{"formula": "Cu2Sb-type dimanganese antimonide", "xc": "r2SCAN+rVV10, corrected for spin-orbit coupling", "ΔH_f [eV atom⁻¹]": -0.17, "measured": "formation enthalpy = -7.8 kcal/mol, or -0.113 eV/atom (298 K)"}
{"formula": "monoclinic MnSiO3 (manganese metasilicate)", "sg": "P21/c, No. 14", "xc": "rev-vdW-DF2", "ΔH_f [eV atom⁻¹]": -2.31, "measured": "MnSiO3 (P-1): formation enthalpy = -1320.9 kJ/mol, or -2.738 eV/atom (298 K)"}
{"formula": "hexagonal Hg3AsS4Br", "sg": "P63mc, No. 186", "xc": "MS2", "cell length a [Å]": 7.448, "c-axis lattice parameter [Å]": 9.733, "measured": "a = 7.43, c = 9.364 Å (hexagonal)"}
{"formula": "tetragonal In5RhCe", "sg": "P4/mmm, No. 123", "xc": "revTPSS", "spin magnetic moment of Ce [μ_B]": 0.73, "measured": "ordered moment = 0.75 μB (for Ce)"}